compound & symmetry & case & method & remark & result & observed \\
\hline
Fe$_{3}$RuSi$_{4}$ & #146 & - & GGA-PBE & - & formation energy -0.52 eV/atom & - \\
ordered Mg$_{0.6}$Zn$_{0.4}$O & #166 & - & GGA-PBE & - & volume 9.8 Å³/atom & - \\
cubic tin monotelluride & - & - & GGA-PBEsol & - & longitudinal speed of sound in a polycrystal 3.677 km/s; transverse speed of sound in a polycrystal 2.173 km/s; elastic Debye temperature 228.4 K & longitudinal speed of sound 3005 m/s, or 3.005 km/s, transverse speed of sound 1750 m/s (ultrasonic pulse echo), Debye temperature 175 K (cubic NaCl, calorimetric, 3-D Debye fit to heat capacity, 50 K to room temperature) \\
InGaP2 & Cm & at 0.5 GPa & PBE+D3 & - & calculated smallest direct gap 1.035 eV & InGaP2 (alloy, F-43m) at ambient pressure: band gap 1.9 eV (295 K) \\
Sn$_{3}$GeSi$_{2}$N$_{8}$ & #6 & -0.8% (010) biaxial strain & GGA-PBE & - & volume 13.9 Å³/atom & - \\
CdGeNSb & #156 & - & GGA-PBEsol & without LO-TO splitting & highest zone-center phonon frequency 604 cm-1 & - \\
Sn$_{3}$Ag$_{2}$ & #164 & -3% [11$\bar{2}$0] uniaxial strain, lateral dimensions fixed & GGA-PBE & - & calculated band gap 0.00 eV & - \\
WZrN$_{2}$ & #166 & - & LDA (VWN) & - & density of states within about 0.2 eV of the Fermi level 0.473 states/eV per atom; mean Fermi velocity 6.059 10⁵ m/s & - \\
HgGeBr$_{6}$ & - & two-dimensional (2D) nanosheet & GGA-PBEsol & - & calculated smallest direct gap 1.468 eV & - \\
Zn$_{2}$MgS$_{3}$ & #156 & +2% (0001) biaxial strain & PET-OMAD-S+D3(BJ) (machine-learned potential) & - & lowest optical phonon at the zone centre (negative if imaginary) 58.90 cm⁻¹ & - \\
In$_2$GaAlSbAs$_3$ & Pmm2 & uniaxial strain ε = +2% along [010] & PET-OMAD-S (machine-learned potential) & - & energy relative to the unstrained cell 2.319 meV/atom; uniaxial stress, positive in tension 1.387 GPa & - \\
ordered InTe$_{0.5}$S$_{0.5}$ & #69 & -0.5% (001) biaxial strain & r²SCAN & - & calculated band gap 0.20 eV & - \\
Cu$_{2}$Ni & #139 & - & GGA-PBEsol & - & density 9.383 g/cm³; mean distance to the nearest neighbour 2.475 Å; lattice constant a 2.497 Å; lattice constant c 10.54 Å; mean distance from the Ni site to its 12 nearest neighbours 2.482 Å & - \\
B2 PdAl & - & uniaxially strained by +0.8% along [110] & r²SCAN & - & density of states within about 0.2 eV of the Fermi level 0.298 states/eV per atom & - \\
Au$_{3}$NaSe$_{2}$ & #164 & - & r²SCAN & - & elastic constant C11 27.15 GPa; elastic constant C12 26.65 GPa; elastic constant C13 14.59 GPa; elastic constant C33 21.91 GPa; elastic constant C44 9.07 GPa & - \\
diamond (carbon) & - & - & r²SCAN & - & calculated smallest direct gap 5.896 eV & smallest direct gap 7.3 eV (diamond) \\
Hg3SSeTe & P3m1 & under biaxial strain of +1.6% in the (0001) plane & GGA-PBE & - & lattice constant a 4.534 Å; lattice constant c 10.82 Å; density 7.244 g/cm³; mean distance to the nearest neighbour 2.697 Å; shortest distance from Te to its first shell of neighbours 2.838 Å; longest distance from Te to its first shell of neighbours 2.866 Å & - \\
C15 ZrV2 & Fd-3m & +1% biaxial strain in the (110) plane & GGA-PBEsol & - & density 6.700 g/cm³; mean distance to the nearest neighbour 2.691 Å; shortest distance from V to its first shell of neighbours 2.522 Å; longest distance from V to its first shell of neighbours 2.590 Å; strain normal to the (110) plane -1.660 % & unstrained ZrV2 (Fd-3m): density 6.4 g/cm³ \\
cubic monostrontium ruthenate & #221 & - & BLYP & - & net magnetic moment 0.40 μB/atom & SrRuO3 (perovskite): saturation moment per atom 0.32 μB (approximate, ground state) \\
WTiYbO$_{6}$ & #99 & - & GGA-PBEsol & - & formation energy -2.89 eV/atom & - \\
HfSSe & P2/m & +1% uniaxial strain along [001] & rev-vdW-DF2 & - & volume 23.8 Å³/atom & - \\
CaLiP & #189 & - & LDA & - & hole mass (harmonic mean over directions) 0.304 m_e & - \\
AlGa$_{4}$InN$_{6}$ & #156 & uniaxially strained by -2% along [0001] & GGA-PBEsol & - & hole mass (harmonic mean over directions) 0.651 m_e; energy relative to the unstrained cell 4.919 meV/atom; uniaxial stress, positive in tension -6.462 GPa & - \\
Pb$_{2}$Cs$_{2}$Cl$_{3}$Br$_{3}$ & #115 & - & PET-OMAD-S (machine-learned potential) & - & formation energy -1.46 eV/atom & - \\